Within PET-OMat-S (machine-learned potential), monoclinic ordered Si0.5Ge0.5 (Pm) is found to have a volume of 22.0 Å³ per atom.
NaSb (P21/c) (-0.8% biaxial strain in the (100) plane) was studied in r²SCAN, where its volume equals 29.5 Å³ per atom. As measured, unstrained NaSb (P21/c) has a volume of 29.80 Å³/atom (diffraction).
Within PBE+D3(BJ), trigonal TiMoSe2Te2 (P3m1) is found to have a volume of 22.7 Å³ per atom.
Within GGA-PBEsol, tetragonal ScBiO2Te (I4mm) is found to have a volume of 17.8 Å³ per atom.
hexagonal YAg2 (P6/mmm) was studied in r²SCAN, where its volume equals 21.9 Å³ per atom.
Within GGA-PBEsol, Sr2ZrTiO6 (Fm-3m) is found to have a volume of 12.9 Å³ per atom.
Within PET-OMat-S (machine-learned potential), trigonal Y2Al5BN8 (P3m1) (under an applied pressure of 9 GPa) is found to have a volume of 11.2 Å³ per atom.
fluorite-type TiH2 was studied in GGA-PBEsol, where its volume equals 7.0 Å³ per atom. As measured, it has a volume of 7.42 Å³/atom (diffraction).
tetragonal ordered In0.5Ga0.25Al0.25N (I-4) was studied in PW91, where its volume equals 13.6 Å³ per atom.
rhombohedral Ba2BiSbO6 (R-3) was studied in GGA-PBEsol, where its volume equals 15.7 Å³ per atom. Measurements on Ba2BiSbO6 (R-3) find a volume of 15.66 Å³/atom (diffraction).
Within MACE-MPA-0 (machine-learned potential), monoclinic Nb2W3 (C2/m) is found to have a volume of 16.8 Å³ per atom.
Within MACE-MPA-0 (machine-learned potential), orthorhombic Fe3NiB2 (Fmm2) is found to have a volume of 9.0 Å³ per atom.
Within GGA-PBE, tetragonal Ti2W2CoCu3 (I4mm) is found to have a volume of 14.0 Å³ per atom.
Within PET-OMat-S (machine-learned potential), IrRh2Al3 (C2/m) (-1.2% biaxial strain in the (001) plane) is found to have a volume of 13.4 Å³ per atom.
trigonal ordered Mg0.5Zn0.5Se (P3m1) was studied in GGA-PBEsol, where its volume equals 24.3 Å³ per atom.
Within PBE+D3(BJ), trigonal Te (P3121) (+2% biaxial strain in the (0001) plane) is found to have a volume of 32.8 Å³ per atom. Experimentally, unstrained Te (P3221) has a volume of 33.77 Å³/atom (diffraction).